DFT results

When NaIn(SeO3)2 in Pnma is calculated with r2SCAN, the magnetic moment is 0.0 μB/atom.

We ran r2SCAN+rVV10 on YI3 in R-3 and found that its volume is 42 Å³/atom. Experiment gives it a volume of 42.23 Å³/atom (293 K, diffraction).

When LiPdH in P4/mmm is calculated with r2SCAN, the resistivity at 300 K is 11 μΩ cm.

When delta-Ni2Al3 is calculated with PBEsol, the phonon-limited resistivity at 300 K along the best direction is 4.72 μΩ cm, the ratio of the highest to the lowest resistivity by direction is 1.40, the phonon-limited resistivity at 77 K by Ziman's formula is 0.44 μΩ cm, the rise of the phonon-limited resistivity with temperature at 300 K is 0.41 % per K, the Drude lifetime of the electrons at 300 K is 32.6 fs and the plasma energy in PBEsol is 5.36 eV.